How well do first-principles methods describe C6H18Mn2O16 (P-1)?

Volume: calculated: r²SCAN+U+rVV10 8.63 Å³/atom | measured: 9.05 Å³/atom (293 K, diffraction)